{"formula": "PbSrH2O2ClBr", "sg": "P3m1", "case": "+1.6% uniaxial strain along [11-20]", "xc": "HSE06", "atomic volume [Å3/atom]": 19.8}
{"formula": "AlB2-type tantalum diboride", "sg": "P6/mmm", "xc": "WC", "electronic density of states near the Fermi level (within about 0.2 eV) [states/eV per atom]": 0.329, "mean Fermi velocity ⟨vF⟩ [10⁵ m/s]": 8.806}
{"formula": "Zn2PdCu3Ca", "sg": "Fmm2", "xc": "SevenNet-0 (machine-learned potential)", "atomic volume [Å3/atom]": 15.7}
{"formula": "VIn2F6", "sg": "C2/m", "case": "spins alternating (001) planes", "xc": "PBEsol", "net spin moment [μ_B/atom]": 0.00}
{"formula": "Ni2PdHfSi4", "sg": "Pm", "case": "+1.2% uniaxial strain along [001]", "xc": "r2SCAN", "remark": "doubtful: it relaxed to a cell whose proportions differ from the given one's by over 8%", "calculated VBM–CBM gap [eV]": 0.00}
{"formula": "NiOsY2Ge4", "sg": "Amm2", "xc": "LDA", "remark": "doubtful: it includes the strain energy of another functional's geometry", "ΔHf [eV/atom]": -0.62}
{"formula": "Bi6O8S", "sg": "R-3", "xc": "LDA", "remark": "doubtful: it includes the strain energy of another functional's geometry", "ΔHf [eV/atom]": -1.40}
{"formula": "Sn3HfS6Te2", "sg": "P3m1", "xc": "rev-vdW-DF2", "atomic volume [Å3/atom]": 24.8}
{"formula": "AuLaSi", "sg": "P63mc", "case": "on the lattice of LaAuGe", "xc": "r2SCAN", "remark": "doubtful: the average over energy may be far from the value at the Fermi level itself, and can even change the other way", "electronic density of states near the Fermi level (within about 0.2 eV) [states/eV per atom]": 0.416}
{"formula": "AuAg2K3As2", "sg": "P1", "xc": "HSE06", "calculated VBM–CBM gap [eV]": 1.70}
{"formula": "Ni2PtPd5Co4", "sg": "P1", "case": "P1 order with 35% unlike pairs", "xc": "r2SCAN", "mass density [g/cm^3]": 11.34, "⟨dNN⟩ [Å]": 2.523, "unit-cell edge length a [Å]": 5.343, "lattice constant b [Å]": 5.348, "lattice parameter c [Å]": 6.873}
{"formula": "Ga2Ir4Sr4SiGe", "sg": "I4mm", "xc": "LDA", "electronic density of states near the Fermi level (within about 0.4 eV) [states/eV per atom]": 0.488}
{"formula": "manganese monosilicide (MnSi)", "sg": "Pm-3m", "expt.": "MnSi (P213): volume = 11.82 Å³/atom (diffraction)", "xc": "HSE06", "atomic volume [Å3/atom]": 10.4}
{"formula": "AlNb2", "sg": "I4/mmm", "case": "on the lattice of Nb2In", "xc": "HISS", "electronic density of states near the Fermi level (within about 0.2 eV) [states/eV per atom]": 0.588, "mean Fermi velocity ⟨vF⟩ [10⁵ m/s]": 4.566}
{"formula": "Cu2ErAs2", "sg": "P-3m1", "xc": "MACE-MPA-0 (machine-learned potential)", "c44 [GPa]": 18.65, "polycrystalline Poisson's ratio ν (Hill average)": 0.351, "longitudinal sound speed in the polycrystalline material [km/s]": 4.197, "isotropic aggregate VS [km/s]": 2.009, "θD from the mean sound velocity [K]": 254.4}
{"formula": "Pb4CdSeTe4", "sg": "Imm2", "xc": "r²SCAN+rVV10", "atomic volume [Å3/atom]": 32.7}
{"formula": "Pb5Si10C", "sg": "P3m1", "xc": "SCAN", "calculated VBM–CBM gap [eV]": 0.00}
{"formula": "LiRu2Mn", "sg": "Fm-3m", "xc": "PBEsol", "remark": "not the ground state", "atomic volume [Å3/atom]": 11.8}
{"formula": "niobium digermanide (NbGe2)", "sg": "I4/mmm", "case": "+1.5% biaxial strain in the (001) plane", "xc": "PBEsol", "electronic density of states near the Fermi level (within about 0.2 eV) [states/eV per atom]": 0.325, "mean Fermi velocity ⟨vF⟩ [10⁵ m/s]": 6.771, "E_strain [meV per atom]": 7.261, "⟨σ∥⟩ (tension positive) [GPa]": 4.869}
{"formula": "V2Zr2CN3", "sg": "Cmmm", "xc": "r2SCAN", "calculated VBM–CBM gap [eV]": 0.00}
{"formula": "Al6Ag2NiMo", "sg": "Amm2", "xc": "r2SCAN", "unit-cell edge length a [Å]": 4.481, "lattice constant b [Å]": 4.450, "lattice parameter c [Å]": 14.95, "mass density [g/cm^3]": 5.930, "⟨dNN⟩ [Å]": 2.590, "minimum first-shell distance around Al [Å]": 2.448}
{"formula": "C4H4Cl2", "sg": "P-1", "case": "at 6 GPa", "xc": "rVV10", "atomic volume [Å3/atom]": 10.2}
{"formula": "Mn2Hf2N", "sg": "Cmmm", "xc": "PBEsol", "electronic density of states near the Fermi level (within about 0.2 eV) [states/eV per atom]": 0.712, "spin polarization near the Fermi level [%]": -22.10, "GH [GPa]": 99.72, "aggregate Young's modulus Y (VRH) [GPa]": 250.7, "maximum atom-resolved spin moment [Bohr magnetons]": 1.711, "polycrystalline Poisson's ratio ν (Hill average)": 0.257}
{"formula": "sulfur dioxide (SO2)", "sg": "Aea2", "xc": "r2SCAN", "hole eff. mass (directional harmonic avg.) [m0]": 2.146}